crystal & space group & theory & remark & result & experiment \\
\hline
Sc3FeC4 & Immm & r2SCAN & - & average volume per atom 11.2 Å³ per atom & volume = 11.16 Å³/atom (293 K, diffraction) \\
GaN covered by a-Zr₀.₇Si₀.₃O₂ & - & r2SCAN with hybrid band edges & a learned potential made the glass; this method failed a lab check: barrier for electrons & electron tunneling barrier 1.96 eV & - \\
Pm3̄n Nb₃Sn(110) on top of P2₁/m HfS₃(001) & - & r2SCAN+rVV10 & this method failed a lab check: work of separation & interfacial work of separation 2.69 J/m² & - \\
YGa₃ & P6₃/mmc, hexagonal & r2SCAN & - & ρ 6.45 g cm⁻³; signed distance to the hull of all other phases (positive above) 8 meV per atom; cohesive energy (E_coh) 3.74 eV per atom; density of states at the Fermi level 0.25 per eV per atom & - \\
BaₓPb₁₋ₓSnO₃ (x = 0.5)/YInO₃, pseudomorphic on YInO₃(001) & - & a dielectric-dependent hybrid + spin-orbit coupling & this method failed a lab check: barrier for electrons & CBM of YInO₃ relative to Ba₀.₅Pb₀.₅SnO₃ 1.70 eV & - \\
Fm3̄m Ir(110) on top of Cc Cu₂SiSe₃(010) & - & r2SCAN+rVV10 & this method failed a lab check: work of separation & interfacial work of separation 3.13 J/m² & - \\
Fm-3m CaF2(110) on C2/c Y2MoO6(100) & - & r2SCAN+rVV10 & - & interfacial work of separation 0.868 J/m²; shortest distance across the interface 2.22 Å; interface dipole (ID) -1.95 eV & - \\
Fm-3m Cu(110) on P21/c As2Se3(010) & - & r2SCAN+rVV10 with HSE06 band edges & this method failed a lab check: a barrier's change between two metals on one substrate & n-type barrier height 1.59 eV; p-type barrier height 0.376 eV & - \\
P2₁/c MoO₂(101̄) on a Fm3̄m ZrO₂(110) substrate, coincidence cell 3 & - & r2SCAN+rVV10 with HSE06 band edges & this method failed a lab check: a barrier's change between two metals on one substrate & n-type barrier height 2.06 eV; p-type barrier height 2.93 eV & - \\
Fm-3m Co2FeAl(111) on Pmn21 Ag3PSe4(010) & - & r2SCAN+rVV10 & this method failed a lab check: work of separation & interfacial work of separation 2.47 J/m² & - \\
Im3̄m Li(110) on top of P6₃/mmc PtSn(101̄0) & - & r2SCAN+rVV10 & - & interfacial work of separation 2.07 J/m²; shortest distance across the interface 2.59 Å; Φ(Li) − Φ(PtSn) -1.19 eV & - \\
Pcca BiGaO₃(001)/C2/m As₂Te₃(001) stack & - & r2SCAN+rVV10 with HSE06 band edges & - & VBM of BiGaO₃ relative to As₂Te₃ -2.21 eV; CBM of BiGaO₃ relative to As₂Te₃ 0.0678 eV & - \\
Im-3m Ta(100) on R-3c MgCO3(10-14) & - & r2SCAN+rVV10 & - & shortest distance across the interface 2.23 Å; interface dipole (ID) 1.00 eV & - \\
Pnma SrCaSi(100) on F-43m CdSe(110) & - & r2SCAN+rVV10 & - & interfacial work of separation 1.13 J/m²; shortest distance across the interface 2.47 Å; interface dipole (ID) -2.16 eV & - \\
I4/mcm BaTe₂(112)/I4̄2d CuInSe₂(110) stack & - & r2SCAN+rVV10 with HSE06 band edges & - & VBM of BaTe₂ relative to CuInSe₂ 0.302 eV; CBM of BaTe₂ relative to CuInSe₂ 0.640 eV & - \\
P212121 BaSiO3(001) on R-3m Sb2Te3(0001) & - & r2SCAN+rVV10 & - & interfacial work of separation 0.275 J/m²; shortest distance across the interface 3.03 Å; interface dipole (ID) -0.320 eV & - \\